[DFT (PBEsol)] TiIrPt2 in P4/mmm, No. 123: ΔE_f = -0.8 eV atom⁻¹
[r2SCAN-L] cadmium metasilicate in R-3, No. 148: ΔE_f = -2.1 eV atom⁻¹ [expt.: CdSiO3 (phase not stated): formation enthalpy = -2.465 eV/atom (298 K)]
[DFT (r2SCAN)] Pb2Sn2SeTe3 in R-3m, No. 166: ΔE_f = -0.4 eV atom⁻¹
[SCAN] PtNiCuAl3 in P4mm, No. 99 (remark: doubtful: it includes the strain energy of another functional's geometry): ΔE_f = -0.8 eV atom⁻¹
[PET-OMat-S+D3(BJ) (machine-learned potential)] MgCd2SSe2 in Cmc21: ΔE_f = -0.8 eV atom⁻¹
[DFT (PBEsol)] Ti4AuInN2 in P-6m2, No. 187: ΔE_f = -1.2 eV atom⁻¹
[BEEF-vdW] Au2AgGa in R-3m, No. 166: ΔE_f = -0.1 eV atom⁻¹
[DFT (PBEsol)] InGa2Ge in Pmmm, No. 47: ΔE_f = 0.1 eV atom⁻¹
[BEEF-vdW] TaNbRu6 in P4/mmm, No. 123: ΔE_f = -0.2 eV atom⁻¹
[r2SCAN+D3(BJ)] MgAl2SnAs4 in I-42m: ΔE_f = -0.5 eV atom⁻¹
[hybrid DFT (HSE06)] cubic BaMoO3: ΔE_f = -2.3 eV atom⁻¹ [expt.: formation enthalpy = -1227 kJ/mol, or -2.543 eV per atom (give or take 0.031, at 298 K, by bomb calorimetry and emf)]
[BLYP] Zn8Se3Te5 in P3m1 (remark: doubtful: it includes the strain energy of another functional's geometry): ΔE_f = -0.6 eV atom⁻¹
[PET-OMAD-S (machine-learned potential)] Mg3HgSe4 in R-3m, No. 166: ΔE_f = -0.9 eV atom⁻¹
[SCAN] WTiS2Se2 in P-6m2 (remark: doubtful: it includes the strain energy of another functional's geometry): ΔE_f = -0.9 eV atom⁻¹
[r2SCAN+SOC] BaZnBiBr in R-3m: ΔE_f = -1.2 eV atom⁻¹
[DFT (r2SCAN)] La2VAsO8 in I-4m2: ΔE_f = -3.0 eV atom⁻¹
[DFT (r2SCAN)] RuPtAl2 in Pmmm, No. 47: ΔE_f = -1.0 eV atom⁻¹
[DFT (PBEsol)] MoIrGeSi in Cmmm, No. 65: ΔE_f = -0.3 eV atom⁻¹
[SevenNet-0 (machine-learned potential)] TiPb2O6 in P-31m, No. 162: ΔE_f = -1.5 eV atom⁻¹
[DFT (PBEsol)] TiAu2Cd in Fm-3m, No. 225: ΔE_f = -0.3 eV atom⁻¹
[SG4] AcLaTl2SeS3 in Pm, No. 6: ΔE_f = -1.4 eV atom⁻¹
[DFT (PBEsol)] Mg7CdO8 in R-3m, No. 166: ΔE_f = -2.6 eV atom⁻¹
[hybrid DFT (HSE06)] Zr2NbAu in P4/mmm: ΔE_f = -0.3 eV atom⁻¹
[DFT (PBEsol)] Ti3Si4C7 in R3m: ΔE_f = -0.1 eV atom⁻¹
[SG4] Ba6ZrSe5S3 in Fmm2, No. 42: ΔE_f = -1.9 eV atom⁻¹
[MACE-MPA-0+D3(BJ) (machine-learned potential)] Pb2Zn3Se3Te2 in R3m, No. 160: ΔE_f = -0.4 eV atom⁻¹
[hybrid DFT (HSE06)] TaPt in P4/mmm, No. 123: ΔE_f = -0.8 eV atom⁻¹
[r2SCAN+SOC] Ti3WIn2 in P4/mmm, No. 123: ΔE_f = -0.2 eV atom⁻¹
[r2SCAN+D3(BJ)] Ga2AlBP4 in R3m (remark: doubtful: it includes the strain energy of another functional's geometry): ΔE_f = -0.4 eV atom⁻¹
[PET-MAD-S 1.6 (machine-learned potential)] Pt6Al2B in Fm-3m: ΔE_f = -0.6 eV atom⁻¹
[DFT (r2SCAN)] CdZnTe2 in I-42d: ΔE_f = -0.6 eV atom⁻¹
[DFT (LDA)] Ti2PtCuIn2 in P-6m2: ΔE_f = -0.4 eV atom⁻¹